Simulation summary

We ran DFT (LDA) on ordered W0.5Mo0.5S2 (P-6m2) (+2.4% [11-20] uniaxial strain, lateral dimensions fixed) and found that its calculated E_g is 0.74 eV. Experimentally, unstrained W0.5Mo0.5S2 (alloy, P63/mmc) has a band gap of 1.4 eV (photoluminescence at ambient conditions).